Formula & Space group & System & Functional & Remark & Result & experimental value \\
\hline
ordered Hf0.5Zr0.5O2 & I4_1/a & - & DFT (PBE) & - & E_form -3.49 eV per atom & - \\
HfN & P63/mmc & - & DFT (PBEsol) & - & D(E) averaged from about 0.2 eV below to about 0.2 eV above EF 0.262 states/eV per atom & - \\
4H-carborundum & - & P63mc starting geometry & PET-OMat-S (machine-learned potential) & - & E_form -0.26 eV per atom & formation enthalpy -66.6 kJ/mol (4H) \\
Be3AlPBi2 & P-6m2 & 4 GPa & DFT (PBE) & - & volume per atom 18.9 Å3/atom & - \\
GeSSe & P3m1 & - & PBE+D3(BJ) & - & min. optical phonon freq. at Γ (imag. as negative) 143.0 cm⁻¹ & - \\
HgV2P4O14 & P-1 & -1% biaxial strain in the (010) plane & r2SCAN meta-GGA & - & volume per atom 12.1 Å3/atom & unstrained HgV2P4O14 (P-1): volume 12.29 Å³/atom (diffraction) \\
ScGa2AlO6 & R3 & in the ScIn2AlO6 lattice & DFT (PBEsol) & - & mean nearest-neighbour (NN) spacing 2.003 angstrom; average distance from the Ga site to its 6 nearest neighbors 2.113 angstrom & - \\
ordered In0.4Al0.6As & C2 & +2% isotropic strain within the (001) plane & HSE06@PBE & - & computed lowest direct bandgap 1.182 eV & - \\
NbPt3SSe7 & P3m1 & - & DFT-LDA & - & E_form -0.49 eV per atom & - \\
Ag2In2SeTe3 & P1 & - & r²SCAN+rVV10 & - & computed energy band gap 0.44 eV & - \\
BiRuFe2O6 & R3 & - & DFT (PBE) & - & volume per atom 11.9 Å3/atom & - \\
ordered Ga0.5Al0.5N & R-3m & in the ScAlN2 lattice & DFT (PBEsol) & without LO-TO splitting & highest Γ-point phonon frequency 669 cm⁻¹ & - \\